Q: What does the study of a defect (r2SCAN, against HSE06's band edges) give for an Alᵢ center in ordered ZnSe₀.₇₅S₀.₂₅ (space group R3m, rhombohedral)?
A: The defect formation enthalpy at mid-gap EF under the growth conditions most favourable to the defect is 2.64 eV and the interstitial formation energy at mid-gap (elemental reference) is 2.35 eV.

Task: estimate the r²SCAN result for Ta3Ga2 (space group P4/mbm).
Answer: density 13.80 g cm⁻³, formation energy with respect to competing phases -41 meV per atom, atomisation energy per atom 6.27 eV per atom and total density of states (TDOS) at EF 0.29 per eV per atom

Task: estimate the r2SCAN+U result for W₇MoSi₁₆O₄₈ (space group C2, monoclinic) (remark: the magnetic order is undecided).
Answer: net magnetic moment μ 0.22 μB/atom

Task: estimate the r²SCAN result for Mn₃Al₄ (space group Immm, orthorhombic) (remark: the magnetic order is undecided).
Answer: highest magnetic moment on any atom 3.38 μB, saturation magnetization 0.00 T, abs(P(EF)) 0.00 % and FM stabilisation energy against the most favourable competing order -95 meV per magnetic atom

Task: estimate the GGA-PBEsol result for Y₄Al₂N (space group I4/mmm, tetragonal).
Answer: V/N 23.6 Å³ per atom

Q: What does r²SCAN give for ScAgIn (space group P-62m, hexagonal)?
A: The modulus of elasticity in shear is 29 GPa and the Young modulus is 78 GPa.

Q: What does r²SCAN give for Ca7Ru16VO48 (space group P-31m) (remark: the magnetic order is undecided)?
A: The highest magnetic moment on any atom is 1.70 μB and the saturation magnetization is 0.04 T.

Task: estimate the r2SCANh result for Sr₂Sn₃O₈ (space group P6₃mc, hexagonal).
Answer: net magnetic moment μ 0.00 μB/atom

Task: estimate the GGA-PBEsol result for the (001) facet of ThCr2Si2-type YIr₂Si₂.
Answer: work function Φ 2.94 eV

Q: What does r²SCAN give for MgSc2S4 (space group Fd-3m)?
A: The modulus of elasticity in shear is 29 GPa and the Young modulus is 78 GPa.

Q: What does r²SCAN give for ScMoB₂ (space group Amm2, orthorhombic)?
A: The modulus of elasticity in shear is 169 GPa and the Young modulus is 398 GPa.

Q: What does r²SCAN give for PtCu₅Al₂ (space group P-4m2, tetragonal)?
A: The B0 is 164 GPa.

Task: estimate the r2SCAN+rVV10 result for the (102) facet of SbAsSe₃ (space group Pnma, orthorhombic).
Answer: surface energy per unit area 0.25 J m⁻²

Q: What does r²SCAN give for KSrBiHfO₆ (space group F-43m, cubic)?
A: The B0 is 154 GPa.

Q: What does r2SCAN+rVV10 give for the (110) surface of Ta5Mo (space group P4/mmm)?
A: The surface energy per unit area is 2.94 J m⁻².

Q: What does r²SCAN give for the (10-10) facet of YCo₃Ni₂ (space group P6/mmm, hexagonal) (remark: on the YCo side of (10−10), next to Co and Y)?
A: The dissociative chemisorption energy of CH₄ with fragments on neighbouring sites at the r²SCAN level is -0.87 eV.

Task: estimate the GGA-PBEsol result for orthorhombic CaVO₃ (space group Pnma, orthorhombic).
Answer: modulus of elasticity in shear 106 GPa and Young modulus 271 GPa

As measured, Al5O6(BO3) (Cmc21) has a shear modulus of 85 GPa (ceramic, 99% dense) and a Young's modulus of 214 GPa (ceramic, 99% dense).
Task: estimate the r²SCAN result for mullite-type Al₅O₆(BO₃).
Answer: modulus of elasticity in shear 84 GPa and Young modulus 218 GPa

Task: estimate the r2SCAN+U result for ScWO₄ (space group P2/c, monoclinic).
Answer: highest magnetic moment on any atom 0.40 μB, saturation magnetization 0.00 T and FM stabilisation energy against the most favourable competing order -9.9 meV per magnetic atom

Measurements on Pb2O3 (P21/c) find a volume of 15.28 Å³/atom (diffraction) and a formation enthalpy of -491.7 kJ/mol (298 K).
Q: What does LDA give for Pb2O3 (space group P21/c) (compare: mixture)?
A: The LDA equilibrium volume is 14.89 Å³ per atom and the LDA formation energy is -1.207 eV per atom.

When Y2O3 (Ia-3) is measured, the optical gap is 5.61 eV (polycrystal, Tauc analysis of the UV absorption edge). When Y2O3 (bixbyite, Ia-3) is measured, the band gap is 5.5 eV.
Task: estimate the HSE result for Y₂O₃ (space group R-3c, rhombohedral).
Answer: computed direct band gap 6.16 eV and computed band gap in the presence of spin-orbit coupling 6.05 eV

Task: estimate the r2SCAN+rVV10 result for a V(Te) (q = 0) center in CsDy₂Ag₃Te₅ (space group Cmcm, orthorhombic) (Te-rich limit).
Answer: formation enthalpy 2.19 eV

Task: estimate the the study of adsorption in HSE06 (starting from r2SCAN's structures) result for the (010) facet of Ag₂CdGeSeS₃ (space group Cm, monoclinic).
Answer: adsorption energy E_ads of CO calculated with the HSE06 hybrid functional -0.23 eV

Task: estimate the r²SCAN result for MgAlH₅ (space group C222₁, orthorhombic).
Answer: position of the hole polaron level relative to the valence band edge 2.90 eV and stabilisation energy of the self-trapped hole relative to the delocalised hole 0.411 eV

Q: What does a hydrogen-like model (on r2SCAN's band mass) give for interstitial K in SnGeO4 (space group Cmmm) (remark: a hydrogen-like estimate)?
A: The donor ionisation energy (EC − ED) is 0.02 eV and the distance of the deepest charge transition level from the closer band edge is 0.02 eV.

In experiments on ScAlO3 (Pnma), the shear modulus is 140 GPa (perovskite, isotropic aggregate).
Q: What does r2SCAN+rVV10 give for ScAlO₃ perovskite?
A: The modulus of elasticity in shear is 134 GPa and the Young modulus is 338 GPa.

Task: estimate the r²SCAN result for the (301) facet of AuZn₄ (space group I4/m, tetragonal).
Answer: work function Φ 4.40 eV

Task: estimate the lattice dynamics at Γ (perturbation theory in HSE06, with r2SCAN's k-mesh correction) result for orthorhombic NaTaO3 (space group Pnma).
Answer: lowest optical phonon frequency at Γ 55 1/cm and highest zone-centre vibrational wavenumber excluding the longitudinal-optical (LO) shift 966 1/cm

Q: What does r²SCAN give for DyYFe₄ (space group F-43m, cubic) (remark: 4f moments left out)?
A: The net magnetic moment μ is 1.25 μB/atom.

Task: estimate the r2SCAN+rVV10 result for SrPtIn2 (space group Cmcm).
Answer: B0 64 GPa

Task: estimate the r2SCAN+rVV10 result for the (10-2) facet of Al₂Te₄O₁₁ (space group P2₁/c, monoclinic).
Answer: electron affinity (semilocal DFT) 2.56 eV and semilocal IP 5.72 eV

Q: What does r²SCAN give for kesterite Ag₂ZnSiSe₄?
A: The net magnetic moment μ is 0.00 μB/atom.